monoclinic SnGeSi (space group Cm), (010) facet, H-capped slab of thickness 8.4 Å by PBE -> electron affinity 3.6 eV
trigonal InAl2N3 (space group P3m1), Cd atom occupying an Al lattice site (site 2 of 4), substituted fraction x = 1/12 by LDA (remark: doubtful: it includes the strain energy of another functional's geometry) -> substitution energy 5.3 eV
hexagonal WS2 (space group P63/mmc), freestanding sheet, 2L by HSE06 -> computed band gap 1.9 eV; vs expt.: WS2 (2H monolayer, P63/mmc): band gap 2.26 eV (monolayer, UV-vis absorption)
trigonal Sn2Ge3Si3 (space group P3m1) by GFN1-xTB (tight binding) -> elastic constant C44 23.24 GPa, Poisson's ratio (Hill average) 0.319, Vickers hardness (empirical estimate) 4.278 GPa